Q: What does DFT (PBEsol) give for the neutral point defect Se_{Pb} in B1 lead selenide (32-atom cell)?
A: The largest spin moment on one atom is 0.000 μB.

Q: What does DFT (PBE) give for the neutral point defect H_{i} in C15 ScCo2 (24-atom cell)?
A: The density of states within about 0.4 eV of the Fermi level is 1.139 states/eV per atom, the spin polarisation near the Fermi level is -48.41 % and the largest spin moment on one atom is 1.123 μB.

Task: estimate the DFT (r2SCAN) result for the point defect Hf_{W} in WMo2C3 in P-6m2, hexagonal (1 in 4).
Answer: density of states within about 0.4 eV of the Fermi level 0.277 states/eV per atom

Q: What does rev-vdW-DF2 give for the Al3InAsSb3(11-20) surface in R3m, rhombohedral (8.7 Å film)?
A: The ionization energy is 4.75 eV.

Task: estimate the WC result for the half-Heusler TaFeSb(110) surface (14.7 Å film) (remark: doubtful: it includes the strain energy of another functional's geometry).
Answer: surface energy 2.41 J/m2

Q: What does r2SCAN+SOC give for Ta substituting for Hf in HfZrC in Pmn21 (1 in 8)?
A: The density of states within about 0.4 eV of the Fermi level is 0.544 states/eV per atom.

Q: What does HSE06@PBE give for HT-clinoenstatite magnesium metasilicate?
A: The computed band gap is 6.50 eV.
Experiment gives MgSiO3 (enstatite, Pbca) a band gap of 8.8 eV (300 K, normal-incidence specular reflectance).

Q: What does vdW-DF-C09 give for a (001)-oriented surface of galena (lead sulfide) in Fm-3m, cubic (5.9 Å film)?
A: The computed smallest direct gap is 1.725 eV.
As measured, bulk PbS (rocksalt, Fm-3m) has a smallest direct gap of 0.41 eV (300 K).

Q: What does SCAN give for 3R-tantalum disulfide?
A: The density of states within about 0.2 eV of the Fermi level is 0.711 states/eV per atom and the mean Fermi velocity is 2.832 10⁵ m/s.

Q: What does DFT (r2SCAN) give for the Ti2PtPdSi2(100) surface in Pmn2_1, orthorhombic (3.8 Å film)?
A: The electron affinity is 4.47 eV.

Q: What does PBE+rVV10L give for a sheet of SnBiSbTe4 in R3m (1 layer)?
A: The cleavage energy is 0.30 J/m2.

Task: estimate the DFT (PBE) result for the WGeSi(001) surface in Cmcm, orthorhombic (7.0 Å film).
Answer: surface energy 1.84 J/m2

Q: What does DFT (PBEsol) give for the TaVN2(100) surface in Imm2, orthorhombic (5.7 Å film)?
A: The work function is 4.28 eV.

Task: estimate the DFT (PBE) result for the TiGeSi(110) surface in F222, orthorhombic (4.3 Å film).
Answer: surface energy 1.65 J/m2

Task: estimate the rev-vdW-DF2 result for the point defect As_{Sn} in CdB4Sn in Pmmm, orthorhombic (12.5% As).
Answer: density of states within about 0.4 eV of the Fermi level 0.275 states/eV per atom

Q: What does PET-OMat-S (machine-learned potential) give for Sb substituting for Ge in KAgGeF6 in F-43m (1 in 4)?
A: The substitution energy is 1.25 eV.

Task: estimate the MACE-MPA-0 (machine-learned potential) result for the neutral point defect V_{Ge} in Si2SnGe in P-4m2, tetragonal (32-atom cell, from the pure elements).
Answer: defect formation energy 2.36 eV

Q: What does MACE-MPA-0 (machine-learned potential) give for SrPbLa4O8 in Amm2, orthorhombic (remark: doubtful: the cell and its end members may not have kept one structure)?
A: The energy of mixing from SrLa2O4 and PbLa2O4 in the Cmcm structure is 2.359 meV/atom.

Task: estimate the SevenNet-0 (machine-learned potential) result for the CoNi2(0001) surface in P-3m1, trigonal (18.0 Å film).
Answer: surface energy 1.60 J/m2

Task: estimate the SevenNet-l3i5 (machine-learned potential) result for the rhombohedral aluminum carbide(11-20) surface in R-3m, rhombohedral (5.0 Å film).
Answer: surface energy 1.76 J/m2

Q: What does DFT (PBEsol) give for K4AgAuSbAs in Cm?
A: The volume is 30.9 Å³/atom.

Q: What does optB88-vdW give for a sheet of α-tin selenide in Pnma, orthorhombic (4 layers) (remark: doubtful: the k-points may have missed a band edge, or a crossing of bands)?
A: The electron affinity is 3.76 eV.
When SnSe (orthorhombic (GeS-type, Pnma)) is measured, the electron affinity is 4.03 eV ((100) face, photoemission plus optical absorption).

Q: What does PBE+D3(BJ) give for a sheet of HfZrTaSe6 in P312, trigonal (2 layers)?
A: The work function is 5.00 eV.

Task: estimate the DFT (r2SCAN) result for the Ag2Al5(11-20) surface in R-3m, rhombohedral (5.7 Å film).
Answer: work function 4.22 eV